Calculated properties

Task: estimate the WC result for SrCaMg4In2O2 [P4/mmm] (1 + 1 superlattice).
Answer: density of states within about 0.4 eV of the Fermi energy 0.343 states/eV per atom

Q: What does AM05 give for MgCdTeSe [Cm] ((2,2) superlattice)?
A: The density of states within about 0.4 eV of the Fermi energy is 0.123 states/eV per atom.

Task: estimate the SOGGA result for Co4NiPt [Pmn2_1] ((2,2) superlattice).
Answer: density of states within about 0.4 eV of the Fermi energy 1.096 states/eV per atom, spin polarization near the Fermi level -57.84 % and largest on-site spin moment 1.705 μ_B

Task: estimate the AM05 result for Mn2CoRhZn4 [P4/mmm] ((1,1) superlattice).
Answer: density of states within about 0.4 eV of the Fermi energy 0.659 states/eV per atom, spin polarization near the Fermi level -47.15 % and largest on-site spin moment 3.512 μ_B

Q: What does r²SCAN+SOC give for Rh3Ir [P6_3/mmc]?
A: The density of states within about 0.4 eV of the Fermi energy is 1.463 states/eV per atom.

Task: estimate the mBEEF result for Ti2AlInN [P2/c] ((2,2) superlattice).
Answer: density of states within about 0.4 eV of the Fermi energy 0.480 states/eV per atom

Task: estimate the WC result for WC-type molybdenum monocarbide.
Answer: density of states within about 0.4 eV of the Fermi energy 0.236 states/eV per atom

Task: estimate the r²SCAN-L result for Hf6PtPd [Pm-3].
Answer: density of states within about 0.4 eV of the Fermi energy 1.070 states/eV per atom

Task: estimate the SCAN+rVV10 result for silver tetrafluoroaurate (AgAuF4) [Pmmm] ((1,1) superlattice).
Answer: density of states within about 0.4 eV of the Fermi energy 0.417 states/eV per atom

Q: What does DFT-HSE06 give for Ti3Pt [Pm-3m]?
A: The density of states within about 0.4 eV of the Fermi energy is 0.814 states/eV per atom.

Q: What does DFT-r2SCAN give for BaPtGaSnGe [Aem2] ((1,1) superlattice)?
A: The density of states within about 0.4 eV of the Fermi energy is 0.340 states/eV per atom.

Q: What does DFT-r2SCAN give for Pd2AgGa [P4/mmm]?
A: The density of states within about 0.4 eV of the Fermi energy is 0.282 states/eV per atom.

Task: estimate the DFT-r2SCAN result for B19 WIr.
Answer: density of states within about 0.4 eV of the Fermi energy 0.612 states/eV per atom

Q: What does DFT (LDA) give for Pd6SnPb [Fm-3m] ((1,1) superlattice) (remark: doubtful: the k-mesh, or the interpolation on it, may be too coarse)?
A: The density of states within about 0.4 eV of the Fermi energy is 0.452 states/eV per atom.

Q: What does SOGGA give for Hf2CdC [Cmcm]?
A: The density of states within about 0.4 eV of the Fermi energy is 0.388 states/eV per atom.

Task: estimate the optPBE-vdW result for ZrI2Cl [Ama2] (remark: doubtful).
Answer: density of states within about 0.4 eV of the Fermi energy 0.630 states/eV per atom

Task: estimate the DFT (LDA) result for BaGe2 [P-3m1].
Answer: density of states within about 0.4 eV of the Fermi energy 0.194 states/eV per atom

Q: What does r²SCAN-L give for NpAl2 [P6/mmm]?
A: The density of states within about 0.4 eV of the Fermi energy is 1.146 states/eV per atom, the spin polarization near the Fermi level is 29.27 % and the largest on-site spin moment is 3.656 μ_B.
In the lab, NpAl2 (Fd-3m) shows an ordered moment of 1.5 μB (for Np, by neutron diffraction, on a polycrystal).

Task: estimate the DFT-r2SCAN result for Ti4IrCu [P4/mmm].
Answer: density of states within about 0.4 eV of the Fermi energy 0.621 states/eV per atom

Task: estimate the WC result for Ca2SnPbAsP [P4mm] ((1,1) superlattice).
Answer: density of states within about 0.4 eV of the Fermi energy 0.242 states/eV per atom

Q: What does WC give for TmAl3 [Pm-3m]?
A: The density of states within about 0.4 eV of the Fermi energy is 2.343 states/eV per atom, the spin polarization near the Fermi level is -85.28 % and the largest on-site spin moment is 1.323 μ_B.

Q: What does DFT (LDA) give for InCu5 [P-3m1]?
A: The density of states within about 0.4 eV of the Fermi energy is 0.306 states/eV per atom.

Q: What does HSE12 give for Pt3Rh3Mg4In2 [P4/mmm] ((1,1) superlattice) (remark: doubtful)?
A: The density of states within about 0.4 eV of the Fermi energy is 0.172 states/eV per atom.

Q: What does DFT-r2SCAN give for Ta2Cu3Ni3 [P-6m2]?
A: The density of states within about 0.4 eV of the Fermi energy is 0.821 states/eV per atom.

Task: estimate the DFT-r2SCAN result for TaTiNb4Mo6 [Cmmm] (1 + 1 superlattice).
Answer: density of states within about 0.4 eV of the Fermi energy 0.872 states/eV per atom

Task: estimate the v2-sregTM result for Pd2AuZn [P4/mmm].
Answer: density of states within about 0.4 eV of the Fermi energy 0.510 states/eV per atom

Task: estimate the LAK result for Y2N [P6_3mc].
Answer: density of states within about 0.4 eV of the Fermi energy 0.710 states/eV per atom

Task: estimate the DFT-PBEsol result for Rh8CuNi [P4/nmm] ((2,2) superlattice).
Answer: density of states within about 0.4 eV of the Fermi energy 1.409 states/eV per atom

Q: What does DFT-r2SCAN give for TaPd [P4/nmm]?
A: The density of states within about 0.4 eV of the Fermi energy is 0.565 states/eV per atom.

Task: estimate the DFT-PBEsol result for Hf2Ti2In2AlGa [Pmm2] (1 + 1 superlattice).
Answer: density of states within about 0.4 eV of the Fermi energy 0.730 states/eV per atom

Q: What does DFT-r2SCAN give for HfRh2As2 [P-3m1]?
A: The density of states within about 0.4 eV of the Fermi energy is 0.498 states/eV per atom.

Q: What does DFT (LDA) give for Hf4MnFeIr2 [P4/mmm] ((1,1) superlattice)?
A: The density of states within about 0.4 eV of the Fermi energy is 0.587 states/eV per atom, the spin polarization near the Fermi level is 12.84 %, the largest on-site spin moment is 0.827 μ_B, the magneto-crystalline anisotropy energy per atom (positive values indicate an easy axis) is 0.006 meV atom⁻¹, the volumetric magnetocrystalline anisotropy Kmc (positive for easy axis, negative for easy plane) is 0.063 MJ/m³ and the orbital magnetic moment of the most magnetic element is 0.026 μ_B.